| compound | space group | case | experiment | theory | remark | result |
|---|---|---|---|---|---|---|
| rock-salt magnesium monoxide | - | - | band gap 7.8 eV (rock-salt, approximate) | HSEsol | - | calculated least direct gap 6.69 eV |
| orthorhombic perchlorate of potash (KClO4) | Pnma, orthorhombic | - | formation enthalpy -432.8 kJ/mol (298.15 K) | HSE06+D3 | - | energy of formation -0.73 eV/atom |
| A15 V3Ir | - | - | a = 4.788 Å (A15) | PBE+D3 | - | lattice constant a 4.727 Å |
| Tl2Te | C2/c | - | - | revPBE | it relaxed far from the starting structure | calculated band gap 0.86 eV |
| NdIr2 | Fd-3m | - | a = 7.605 Å (C15 Cu2Mg type) | SCAN | - | lattice constant a 7.587 Å |
| D022 TaPd3 | I4/mmm | - | formation enthalpy -144.4 kJ/mol (direct synthesis calorimetry at 1473 K) | r²SCANh | - | energy of formation -0.53 eV/atom |
| monoclinic copper monoxide | C2/c, monoclinic | - | volume 10.13 Å³/atom (diffraction) | BEEF-vdW | - | volume 11.5 Å³/atom |
| orthorhombic CsTmZnTe3 | Cmcm, orthorhombic | - | a = 4.347, b = 16.712, c = 11.516 Å (153 K, diffraction, on the paper's own axes) | optB86b-vdW | - | lattice constant a 4.354 Å; lattice constant b 16.678 Å; lattice constant c 11.501 Å |
| orthorhombic Swarts reagent (SbF3) | Ama2, orthorhombic | - | formation enthalpy -907 kJ/mol, or -2.35 eV/atom | DFT (PBE) | - | energy of formation -2.32 eV/atom |
| orthorhombic ZrSnS3 | Pnma, orthorhombic | - | volume 23.63 Å³/atom (295 K, diffraction) | SCAN | - | volume 24.6 Å³/atom |
| rhombohedral LuFe2O4 | R-3m, rhombohedral | - | - | BLYP | - | spin moment of Fe 3.36 μB |
| Fe2P-type Pd2Ge | - | - | - | revPBE+D3 | - | volume 14.5 Å³/atom |
| GdFeO3 | Pnma | - | - | PBEsol+U, on the crystal relaxed again in that, with a U of 3.5 eV on Fe | the highest polar mode's | TO phonon at Γ 527 cm⁻¹ |
| rock-salt europium monotelluride | - | - | ordered moment 6.94 μB (NaCl type, for Eu, extrapolated to 0 K) | B3LYP | - | spin moment of Eu 6.96 μB |
| LiH | Fm-3m | - | electronic permittivity 3.61 | revPBE | - | electronic permittivity 4.18 |
| triclinic thallium antimony disulfide | - | - | volume 26.66 Å³/atom (diffraction) | DFT (r2SCAN) | - | volume 28.0 Å³/atom |
| Cu2MnAl Heusler alloy | Fm-3m, cubic | - | - | SCAN | - | energy of formation -0.27 eV/atom |
| rhombohedral praseodymium orthoaluminate | - | - | volume 10.78 Å³/atom (diffraction) | r²SCAN, at 300 K with vibrations | - | volume 10.9 Å³/atom |
| monoclinic K2EuSiSe5 | P2_1/c, monoclinic | - | - | r²SCANh | - | net moment 0.78 μB/atom |
| tetragonal lanthanum oxytelluride (La2O2Te) | I4/mmm, tetragonal | - | a = 4.123, c = 13.096 Å (diffraction) | PBE+D3 | - | lattice constant a 4.101 Å; lattice constant c 12.996 Å |
| hexagonal erbium disilicide | - | - | - | DFT (LDA) | - | volume 17.6 Å³/atom |
| Zr3Al | Pm-3m | - | volume 21.18 Å³/atom (diffraction) | OFR2 | - | volume 20.7 Å³/atom |
| orthorhombic K3Cu3Th2S7 | Cmcm, orthorhombic | - | - | MS2 | - | energy of formation -1.37 eV/atom |
| orthorhombic Tb4GaSbS9 | Aea2, orthorhombic | - | band gap 2.44 eV (orthorhombic) | HSE06+D3 | 4f levels left out | calculated least direct gap 3.13 eV |
| orthorhombic Ba5(BO3)3F | Pnma, orthorhombic | - | a = 7.608, b = 14.83, c = 10.287 Å (orthorhombic, Sr5(BO3)3F type, Pnma setting, X-ray diffraction, on the paper's own axes) | DFT (r2SCAN) | - | lattice constant a 7.634 Å; lattice constant b 14.835 Å; lattice constant c 10.304 Å |
| zinc-blende CuCl | F-43m | on the r2SCAN structure | band gap 3.4 eV (direct) | r²SCAN0 | - | calculated least direct gap 3.38 eV |
| CaF2 | Fm-3m | - | static permittivity 6.76 (at 0.1 MHz) | DFT (PBEsol) | - | static permittivity 8.1 |
| CuP2 | P21/c | - | volume 16.14 Å³/atom (diffraction) | OFR2 | - | volume 15.8 Å³/atom |
| tetragonal vanadyl molybdate (VMoO5) | P4/n, tetragonal | - | - | optB86b-vdW | in its own antiferromagnetic order | net moment 0.00 μB/atom |
| tetragonal cerium(III) vanadate (CeVO4) | I4_1/amd, tetragonal | - | a = 7.383, c = 6.485 Å (zircon) | hybrid DFT (HSE06) | - | lattice constant a 7.399 Å; lattice constant c 6.475 Å |
| cubic zirconium dodecaboride (ZrB12) | Fm-3m, cubic | - | volume 7.82 Å³/atom (293 K, diffraction) | vdW-DF3-opt2 | - | volume 7.7 Å³/atom |
| C15 ZrCo2 | Fd-3m | - | - | DFT (PBE) | - | net moment 0.00 μB/atom |